Calculated properties

Crystal & Symmetry & Theory & Result & measured \\
\hline
Heusler Co2TiAl & - & r2SCANh & V/N 12.5 Å³ per atom & - \\
GdPd & Cmcm, No. 63 & vdW-DF2 & V/N 25.3 Å³ per atom & volume 22.41 Å³/atom (diffraction) \\
MnGeP2 & I-42d, No. 122 & LAK & V/N 21.7 Å³ per atom & - \\
C15 LaPt2 & - & revTPSS & magnetic moment 0.00 μ_B/atom & - \\